At the revPBE+D3 level, half-Heusler MnNiSb (remark: D3 may have made this false) shows a net magnetic moment of 1.33 μB/atom. In the lab, it shows a saturation moment per atom of 1.33 μB (C1_b half-Heusler).
At the rVV10 level, triclinic thallium antimony sulfide shows a formation energy of -0.39 eV/atom.
According to SCAN, russellite bismuth tungstate has a lattice constant a of 5.475 Å, a lattice constant b of 16.476 Å and a lattice constant c of 5.485 Å. As measured, it has a = 5.441, b = 16.44, c = 5.47 Å (298 K, powder XRD, on the paper's own axes).
At the HSEsol level, HgCr2Se4 (Fd-3m) shows a spin moment of Cr of 2.99 μB. Experimentally, it has an ordered moment of 3 μB (for Cr, 2 K, saturation magnetization per Cr ion).
At the optB86b-vdW level, CaTa4O11 (P6322) shows a formation energy of -3.12 eV/atom.
According to PBE0, CaSiN2 (Pbca) has a lattice constant a of 5.125 Å, a lattice constant b of 10.198 Å and a lattice constant c of 14.757 Å. Experimentally, it has a = 5.123, b = 10.207, c = 14.823 Å (150 K, X-ray diffraction, on the paper's own axes).
According to DFT (PBEsol), Cs3Cu2I5 (Pnma) has a lattice constant a of 10.050 Å, a lattice constant b of 11.525 Å and a lattice constant c of 14.137 Å. Experimentally, Cs3Cu2I5 (Pnma) has a = 10.147, b = 11.675, c = 14.386 Å (diffraction, on the paper's own axes).
According to vdW-DF-cx, NZP-type RbTi2(PO4)3 has a volume of 13.2 Å³/atom. Experiment gives it a volume of 12.97 Å³/atom (295 K, diffraction).
According to r2SCAN+rVV10, cubic EuTiO3 (europium titanate) (Pm-3m) has a formation energy of -3.53 eV/atom.
At the r2SCAN with its own U and V level, cubic ZnCr2O4 (zinc chromite) (Fd-3m) (on the r2SCAN+U structure) shows a spin moment of Cr of 2.50 μB.
According to PBE0, monoclinic Pb2Nb2O3(SeO3)4 (C2/c) has a lattice constant a of 26.660 Å, a lattice constant b of 7.133 Å, a lattice constant c of 7.747 Å and a cell angle β of 94.52 degrees.
According to r2SCAN0, half-Heusler ZrCoSb has a volume of 18.1 Å³/atom.
At the optB86b-vdW level, YSAG (yttrium scandium aluminum garnet) shows a formation energy of -3.62 eV/atom.
At the DFT (PBE) level, zircon lutetium orthovanadate shows a formation energy of -2.98 eV/atom.
According to DD-RSH-CAM with spin-orbit coupling, CdI2-type germanium diiodide (on the r2SCAN+rVV10 structure) has a calculated least direct gap of 2.69 eV. When it is measured, the band gap is 2.59 eV (optical measurement).
At the DFT (PBE) level, Cu12Sb4S13 tetrahedrite shows a net magnetic moment of 0.00 μB/atom.
At the vdW-DF-cx level, rock-salt lithium chloride (Fm-3m) shows an isotropic shear modulus of 24.3 GPa, an isotropic Young's modulus of 59.1 GPa, an isotropic Poisson's ratio of 0.215, an elastic constant C11 of 64.7 GPa, an elastic constant C12 of 19.4 GPa and an elastic constant C13 of 19.4 GPa. In experiments on it, the shear modulus is 19.26 GPa (rock salt, 295 K, Hill average of single-crystal constants, ultrasonic pulse), the Young's modulus is 47.97 GPa (NaCl structure, polycrystal, 298 K, Voigt-Reuss-Hill average of single-crystal constants, from single-crystal elastic constants), the Poisson's ratio is 0.245 (298 K), the C11 is 49.4 GPa (300 K) and the C12 is 23.1 GPa (single crystal, 295 K).
At the DD-r2SCANH level, orthorhombic CsErZnSe3 (Cmcm) (on the r2SCAN+rVV10 structure) (remark: 4f levels left out) shows a calculated least direct gap of 3.80 eV. Experimentally, it has an optical gap of 2.56 eV (for the face normal to the 10.9 Å axis, at an unstated temperature, by optical absorption, on a single crystal).
At the MS2 level, trigonal TlAgSe2 (P-31m) shows a formation energy of 0.13 eV/atom.
At the optB86b-vdW level, tetragonal FeTe (P4/nmm) shows a spin moment of Fe of 2.24 μB. In the lab, FeTe (P4/nmm) shows an ordered moment of 2 μB (for Fe).
According to optB86b-vdW, H-phase Ti2AlC has a lattice constant a of 3.054 Å and a lattice constant c of 13.670 Å. Experiment gives it a = 3.06, c = 13.62 Å (H phase, Cr2AlC type).
At the BEEF-vdW level, zinc-blende cadmium selenide (F-43m) shows a lattice constant a of 6.248 Å. When it is measured, a = 6.04 Å (zincblende, 298 K).
At the HSE06+D3 level, orthorhombic YTe3 (yttrium tritelluride) (Cmcm) shows a Debye temperature of 237 K. Measurements on it find a Debye temperature of 183.8 K (single crystal, calorimetric, relaxation calorimetry).
According to QSGW with the vertex, orthorhombic Ba2YInSe5 (Cmc21) (on the r2SCAN+rVV10 structure) has a calculated least direct gap of 2.75 eV. Experiment gives it a band gap of 2.31 eV (powder, diffuse reflectance).